Computed values

bcc In | DFT (PBE) | volume per atom: 27.8 A^3/atom; vs experiment: In (I4/mmm): volume 26.14 Å³/atom (diffraction)
TbFe3Ni6P5 (P63/mmc) | DFT (PBE) | volume per atom: 12.7 A^3/atom